DFT results

When V<sub>4</sub>C<sub>2</sub>SnPb [P-6m2, hexagonal] is calculated with DFT (r2SCAN), the volume per atom is 13.9 Å³/atom. When C<sub>10</sub>H<sub>6</sub>N<sub>4</sub>O<sub>4</sub> [Fmmm, orthorhombic] (1 GPa) is calculated with vdW-DF3-opt1, the volume per atom is 8.8 Å³/atom. Experimentally, C10H6N4O4 (Fmmm) at ambient pressure has a volume of 9.86 Å³/atom (293 K, diffraction). When Li<sub>3</sub>TaNb<sub>2</sub>Co<sub>3</sub>Al<sub>3</sub> [Cc, monoclinic] is calculated with DFT (PBEsol), the volume per atom is 13.3 Å³/atom. We ran hybrid DFT (HSE06) on Pb4SnSe3Te2 [R-3m] and found that its volume per atom is 30.9 Å³/atom. We ran PET-OMat-S (machine-learned potential) on PtB [I4/mmm, tetragonal] (+3.6% [110]/[001] shear strain) and found that its energy difference ΔE with respect to the unstrained lattice is 2.897 meV/atom and its shear stress component is 1.841 GPa. When MnIrZn<sub>4</sub> [Immm, orthorhombic] is calculated with DFT (r2SCAN) (remark: not the ground state), the DOS within ~0.2 eV of E<sub>F</sub> is 0.159 states/eV per atom, the spin polarization ratio near the Fermi energy is 45.89 %, the Hill shear modulus is 77.85 GPa, the modulus of elasticity (Hill average) is 198.6 GPa, the maximum atom-resolved spin moment is 4.019 Bohr magnetons and the Poisson's ratio (Voigt–Reuss–Hill average) is 0.275. When ordered Si<sub>0.5</sub>Ge<sub>0.5</sub>O<sub>2</sub> [Cmmm, orthorhombic] is calculated with rigid-ion Morse (force field), the volume per atom is 8.9 Å³/atom. When Zn<sub>8</sub>SeS<sub>3</sub>Te<sub>4</sub> [C2, monoclinic] is calculated with DFT (r2SCAN), the mass per unit volume is 5.198 g/cm³, the mean nearest-neighbour distance is 2.431 Å, the unit-cell edge length a is 8.181 Å, the b-axis length is 11.54 Å, the unit-cell parameter c is 8.179 Å and the lattice parameter β (conventional cell) is 90.00 °. We ran DFT (PBEsol) on YSO [P1] and found that its mass per unit volume is 4.367 g/cm³, its mean nearest-neighbour distance is 2.143 Å, its unit-cell edge length a is 3.759 Å, its b-axis length is 7.771 Å and its unit-cell parameter c is 7.835 Å. When MnSe [P-3m1, trigonal] (+2% (0001) biaxial strain) is calculated with DFT (r2SCAN), the maximum atom-resolved spin moment is 4.224 Bohr magnetons. We ran BLYP on Ni<sub>3</sub>AgIn<sub>2</sub>Bi [Cm, monoclinic] and found that its DOS within ~0.2 eV of E<sub>F</sub> is 0.594 states/eV per atom. We ran revPBE0 on Na<sub>2</sub>UO<sub>4</sub> [Cmmm, orthorhombic] and found that its volume per atom is 16.9 Å³/atom. In the lab, Na2UO4 (Pccn) shows a volume of 14.49 Å³/atom (diffraction). When AgPtCuAl<sub>5</sub> [P4mm, tetragonal] is calculated with OFR2, the DOS within ~0.2 eV of E<sub>F</sub> is 0.295 states/eV per atom. We ran DFT (r2SCAN) on TaV<sub>2</sub> [Cmmm, orthorhombic] and found that its unit-cell edge length a is 4.401 Å, its b-axis length is 13.12 Å, its unit-cell parameter c is 3.115 Å, its mass per unit volume is 10.45 g/cm³, its mean nearest-neighbour distance is 2.621 Å and its minimum first-shell distance around Ta is 2.677 Å. We ran DFT (PBEsol) on CsAlTe<sub>2</sub> [Ama2, orthorhombic] and found that its volume per atom is 44.2 Å³/atom. When In<sub>3</sub>Bi<sub>3</sub>Se<sub>7</sub>S [R3m, rhombohedral] (+2.25% (11-20) biaxial strain) is calculated with LAK, the DOS within ~0.4 eV of E<sub>F</sub> is 0.241 states/eV per atom.